Computed values

In the lab, LuVO4 (I41/amd) shows a volume of 12.80 Å³/atom (298 K, diffraction). At the vdW-DF3-opt2 level, zircon LuVO<sub>4</sub> shows an average volume per atom of 12.8 Å³/atom. Measurements on CdCr2S4 (Fd-3m) find a = 10.21 Å (spinel). According to rev-vdW-DF2, spinel CdCr2S4 in Fd-3m has a lattice parameter a of 10.246 Å. At the BLYP level, orthorhombic Fe<sub>3</sub>Al<sub>2</sub>Si<sub>4</sub> in Cmcm shows an E<sub>f</sub> of -0.23 eV/atom. According to HSEsol, cubic La<sub>3</sub>S<sub>4</sub> in I-43d has a C<sub>33</sub> of 128 GPa, a C<sub>44</sub> of 34.3 GPa and a C<sub>66</sub> of 34.3 GPa. In experiments on Rb4Ge(P2Se6)2 (Pca21), a = 14.188, b = 7.357, c = 24.291 Å (293 K, diffraction, on the paper's own axes). According to PBEsol, orthorhombic Rb<sub>4</sub>Ge(P<sub>2</sub>Se<sub>6</sub>)<sub>2</sub> in Pca2<sub>1</sub> has a lattice parameter a of 14.407 Å, a lattice parameter b of 7.173 Å and a c lattice constant of 24.145 Å. Measurements on AlAs (F-43m) find a band gap of 2.16 eV (cubic, indirect). At the G0W0 from PBE level, AlAs (r²SCAN-relaxed geometry) shows a calculated bandgap of 2.30 eV. According to r2SCAN, Tl2CdSnSe4 in I-42m has an E<sub>f</sub> of -0.57 eV/atom. According to r2SCAN+rVV10, chalcopyrite ZnSnAs<sub>2</sub> in I-42d has an energy required to separate the solid into free neutral atoms of 3.07 eV/atom. According to PBEsol, hexagonal Ti<sub>3</sub>GeC<sub>2</sub> in P6<sub>3</sub>/mmc has an E<sub>f</sub> of -0.93 eV/atom. At the vdW-DF-cx level, tetragonal BaMn<sub>2</sub>Sb<sub>2</sub> in I4/mmm shows an average volume per atom of 25.7 Å³/atom. As measured, CaS (Fm-3m) has a highest zone-centre phonon of 229 cm⁻¹ (single crystal, infrared reflection). According to vdW-DF3-opt2, oldhamite (CaS) (remark: without LO-TO splitting) has a highest optical phonon frequency at Γ of 234 cm^-1. According to r2SCAN+rVV10, monoclinic LiZnPO<sub>4</sub> in Cc has a lattice parameter a of 17.171 Å, a lattice parameter b of 9.682 Å, a c lattice constant of 16.950 Å and an angle between the a and c axes of 111.13 deg. In the lab, SnSe (Pnma) shows a shear modulus of 16 GPa (α), a Young's modulus of 39 GPa (α) and a Poisson's ratio of 0.22 (α). At the LDA level, orthorhombic SnSe in Pnma shows an isotropic shear modulus of 24.4 GPa, an aggregate Young's modulus of 61.0 GPa, a Poisson coefficient ν in the isotropic approximation of 0.253, a C<sub>11</sub> of 81.4 GPa, a C<sub>12</sub> of 17.7 GPa and a C<sub>13</sub> of 21.9 GPa. Experiment gives CaSnSiO5 (C2/c) a static permittivity of 11.4 (polycrystal, microwave dielectric measurement). At the PBE0 level, malayaite (CaSnSiO<sub>5</sub>) shows a static ε<sub>r</sub> of 16.6. According to RPBE, monoclinic BeAlSiO<sub>4</sub>(OH) in P2<sub>1</sub>/c has a calculated bandgap of 5.39 eV. According to vdW-DF3-opt2, 1T-HfTe<sub>2</sub> has an E<sub>f</sub> of -0.81 eV/atom. According to revTPSS, triclinic AgPd(IO<sub>3</sub>)<sub>3</sub> in P-1 (remark: it relaxed far from the starting structure) has an E<sub>f</sub> of -0.24 eV/atom. When GaAs (F-43m) is measured, a = 5.63 Å (zinc blende). At the r2SCAN level, zinc-blende GaAs in F-43m shows a lattice parameter a of 5.670 Å. When Ti2InC (P63/mmc) is measured, a = 3.13, c = 14.06 Å (MAX phase). At the LDA level, Ti2InC in P63/mmc shows a lattice parameter a of 3.081 Å and a c lattice constant of 13.882 Å. In the lab, TlCuSe2 (I-42d) shows a volume of 24.81 Å³/atom (diffraction). At the r2SCAN0 level, tetragonal TlCuSe<sub>2</sub> in I-42d shows an average volume per atom of 25.3 Å³/atom. According to LDA, SrFe2As2 in I4/mmm (remark: the same as without the splitting, since it is a metal in LDA) has a maximum phonon frequency at Γ with the non-analytical term correction of 338 cm^-1. Measurements on CrS (C2/c) find an ordered moment of 3.4 μB (for Cr, 77 K). According to r2SCAN0, monoclinic CrS has a Cr spin moment of 3.47 μ_B. When La2O3 (A-type hexagonal, P-3m1) is measured, the formation enthalpy is -1790 kJ/mol (298 K). At the BLYP level, C-type La<sub>2</sub>O<sub>3</sub> shows an E<sub>f</sub> of -3.60 eV/atom. At the vdW-DF2 level, NbMn2 in P63/mmc shows a Nb spin moment of 0.03 μ_B and a Mn spin moment of 1.09 μ_B. When Hf3Ge2 (P4/mbm) is measured, a = 7.06, c = 3.72 Å (U3Si2 type). At the PBE level, tetragonal Hf<sub>3</sub>Ge<sub>2</sub> in P4/mbm shows a lattice parameter a of 7.165 Å and a c lattice constant of 3.705 Å. As measured, CsBr (Pm-3m) has a C44 of 7.5 GPa (CsCl structure, single crystal, 298 K, adiabatic, ultrasonic). According to vdW-DF3-opt2, CsCl-type CsBr has a C<sub>33</sub> of 32.7 GPa, a C<sub>44</sub> of 10.5 GPa and a C<sub>66</sub> of 10.5 GPa. At the revTPSS level, tetragonal PbBrF in P4/nmm shows an E<sub>f</sub> of -1.65 eV/atom. According to r2SCAN+rVV10, monoclinic ErCl<sub>3</sub> in C2/m (remark: 4f levels left out) has a calculated bandgap of 5.18 eV. According to r2SCAN, scheelite-type LiGdF<sub>4</sub> has a Gd spin moment of 6.87 μ_B. When ZrC (Fm-3m) is measured, a = 4.685 Å. At the r2SCAN0 level, cubic ZrC shows a lattice parameter a of 4.698 Å. Measurements on CdSO4 (Pmn21) find a = 6.558, b = 4.698, c = 4.719 Å (diffraction, on the paper's own axes). According to RPBE, alpha-CdSO4 in Pmn21 has a lattice parameter a of 6.602 Å, a lattice parameter b of 5.029 Å and a c lattice constant of 5.044 Å. In the lab, YbVO4 (I41/amd) shows a volume of 12.87 Å³/atom (diffraction). At the RPBE level, zircon-type YbVO<sub>4</sub> shows an average volume per atom of 13.9 Å³/atom.